First-principles data

According to BLYP, Zn2Ge2AsP3 (C2) has a V/N of 22.9 Å3/atom.
At the PET-OMAD-S (machine-learned potential) level, BaPb3 (R-3m, #166) shows a V/N of 32.7 Å3/atom.
At the MACE-MPA-0 (machine-learned potential) level, CsBaI3 (Pnma) shows a V/N of 52.4 Å3/atom.
In the lab, NTi2 (I41/amd) shows a volume of 12.58 Å³/atom (diffraction). According to PBEsol, δ′-NTi2 has a V/N of 12.3 Å3/atom.
According to rigid-ion Morse (force field), Sn3GeO8 (P2) has a V/N of 11.2 Å3/atom.
At the PBEsol level, AsNb3P5Ta3 (Cm, #8) shows a V/N of 15.8 Å3/atom.
At the PBE level, AlGa3Sb2As2 (Fmm2) shows a V/N of 26.8 Å3/atom.
According to PBEsol, Co2FeO4 (Fd-3m, #227) has a V/N of 9.3 Å3/atom.
According to PBE, Li3NbS3Te (R3m, #160) has a V/N of 30.2 Å3/atom.
When Nb (Im-3m) is measured, the volume is 18.07 Å³/atom (diffraction). According to PBE, Nb (Im-3m) has a V/N of 18.1 Å3/atom.
Measurements on Ag (Fm-3m) find a volume of 17.05 Å³/atom (293 K, diffraction). At the MACE-MPA-0 (machine-learned potential) level, Ag (R-3m) shows a V/N of 18.0 Å3/atom.
According to PET-OMat-S (machine-learned potential), Ni4TiW (C2/m, #12) has a V/N of 12.4 Å3/atom.
At the PBE level, FeMnO2 (I41/amd, #141) shows a V/N of 10.5 Å3/atom.
At the PBEsol level, AgZn2 (P63/mmc, #194) shows a V/N of 14.7 Å3/atom.
According to SevenNet-l3i5 (machine-learned potential), AgW2 (P-3m1, #164) has a V/N of 16.5 Å3/atom.
At the r2SCAN+D3(BJ) level, ordered Sb2S1.5Se1.5 (P21/m, #11) shows a V/N of 26.1 Å3/atom.